Ni<sub>5</sub>Cu<sub>3</sub> (I4/mmm) by DFT (r2SCAN) -> largest atomic spin magnetic moment 0.594 μB
VTiO<sub>4</sub>(100) slab (P-42<sub>1</sub>m), 9.1 Å thin film by r2SCAN+rVV10 -> largest atomic spin magnetic moment 1.165 μB
CrTa<sub>3</sub>Te<sub>4</sub>Se<sub>4</sub>, sheet by hybrid DFT (HSE06) (remark: not the ground state) -> largest atomic spin magnetic moment 2.807 μB
CrSBr (Pmmn), sheet, 2 ML by MS2 -> largest atomic spin magnetic moment 2.931 μB
MnTiO3 (R3c) by optB88-vdW (remark: not the ground state) -> largest atomic spin magnetic moment 4.347 μB; vs experiment: ordered moment 3.9 μB (for Mn, 2 K, neutron diffraction)
ordered KCl<sub>0.75</sub>Br<sub>0.25</sub> (R-3m), neutral bromine vacancy (VBr), +1% equibiaxial strain in (0001) ∥ cubic {111}, supercell size: 32 atoms by DFT (PBE) -> largest atomic spin magnetic moment 0.179 μB
ordered Ge<sub>1.5</sub>Si<sub>1.5</sub>N<sub>4</sub> (C2), nitrogen-site oxygen (ON) (site 1 of 4), with 6.25% oxygen by DFT (PBEsol) -> largest atomic spin magnetic moment 0.319 μB
Fe<sub>2</sub>O<sub>3</sub> (R-3c) by HSEsol -> largest atomic spin magnetic moment 0.906 μB; vs experiment: ordered moment 4.9 μB (α, for Fe)
Al<sub>9</sub>Sc<sub>9</sub>SN<sub>17</sub> (P31m) by DFT (LDA) -> largest atomic spin magnetic moment 0.095 μB
NiPS<sub>4</sub> (C2/m), sheet, 2 ML by hybrid DFT (HSE06) -> largest atomic spin magnetic moment 1.176 μB
MoSe<sub>2</sub> (P6<sub>3</sub>/mmc), molybdenum-site iron (FeMo), biaxial ε<sub>∥</sub> = -3% on (0001), doping level 1/8 by LDA+U -> largest atomic spin magnetic moment 2.887 μB
ordered AlAs<sub>0.5</sub>Sb<sub>0.5</sub> (R3m), neutral aluminum vacancy (VAl) (next to 1 As and 3 Sb), 28-atom simulation cell by DFT (r2SCAN) -> largest atomic spin magnetic moment 0.117 μB
Cr<sub>2</sub>MgO<sub>4</sub> (I4<sub>1</sub>/amd) by DFT (LDA) -> largest atomic spin magnetic moment 2.925 μB; vs experiment: ordered moment 1.94 μB (for Cr, neutron diffraction)
Sc2InGaN4 (R-3m), neutral Sc vacancy, 32-atom cell by DFT (r2SCAN) -> largest atomic spin magnetic moment 0.439 μB
ZrMo2O8, Nb substituting for Mo in a sheet, 25% Nb by LAK (remark: doubtful: the cells may differ in a second way, such as a distortion that only some of them made, so their differences needn't come from the stated change) -> largest atomic spin magnetic moment 0.715 μB
PbO-type FeTe, sheet, 1-layer by DFT (PBEsol) -> largest atomic spin magnetic moment 1.835 μB
CrCoS<sub>2</sub>Br<sub>2</sub> (Pmm2), sheet, 2 ML by DFT (LDA) -> largest atomic spin magnetic moment 2.745 μB
Cr<sub>2</sub>MnO<sub>4</sub> (I4<sub>1</sub>md) by DFT (LDA) -> largest atomic spin magnetic moment 4.024 μB
CrLiSSe (R3m) by DFT (PBE) -> largest atomic spin magnetic moment 2.792 μB
Al<sub>3</sub>NO<sub>3</sub> (R-3m), nitrogen-site carbon (CN), 1-in-4 replacement by DFT (PBEsol) -> largest atomic spin magnetic moment 0.360 μB
L12 FePd<sub>3</sub>(111) slab, 6.6 Å thin film by DFT (PBEsol) -> largest atomic spin magnetic moment 3.284 μB
Sn<sub>2</sub>CdCuO<sub>6</sub> (R3) by hybrid DFT (HSE06) -> largest atomic spin magnetic moment 0.676 μB
WMoO6 (P4mm), neutral Mo vacancy, 32-atom cell by DFT (PBEsol) -> largest atomic spin magnetic moment 1.814 μB
Rb<sub>4</sub>HCl<sub>3</sub> (P4/mmm), chlorine-site selenium (SeCl) (site 1 of 2), 1-in-12 replacement by DFT (PBEsol) (remark: doubtful) -> largest atomic spin magnetic moment 0.214 μB
NbTiO<sub>4</sub> (Cmmm) by DFT (PBE) -> largest atomic spin magnetic moment 0.254 μB
ordered Sn<sub>0.5</sub>Ge<sub>2.5</sub>N<sub>4</sub> (F-43m), neutral germanium vacancy (VGe) (6-fold site), 28-atom simulation cell by DFT (PBE) -> largest atomic spin magnetic moment 0.235 μB
VMg<sub>2</sub>Br<sub>6</sub> (P-31m) by DFT (PBE) -> largest atomic spin magnetic moment 2.515 μB
VWO<sub>4</sub>(100) slab (Cmmm), 10.0 Å thin film by DFT (PBE) (remark: doubtful) -> largest atomic spin magnetic moment 1.399 μB
ramsdellite MnO<sub>2</sub> (Pnma) by DFT (PBEsol) (remark: not the ground state) -> largest atomic spin magnetic moment 2.766 μB; vs experiment: MnO2 (P42/mnm): ordered moment 2.34 μB (for Mn)
Al<sub>3</sub>VO<sub>6</sub> (R3) by revTPSS -> largest atomic spin magnetic moment 1.838 μB
EuTe(001) slab (Fm-3m), 12.7 Å thin film by DFT (PBEsol) -> largest atomic spin magnetic moment 6.631 μB
ZnMnCdTe<sub>3</sub> (Imm2) by DFT (PBEsol) -> largest atomic spin magnetic moment 4.111 μB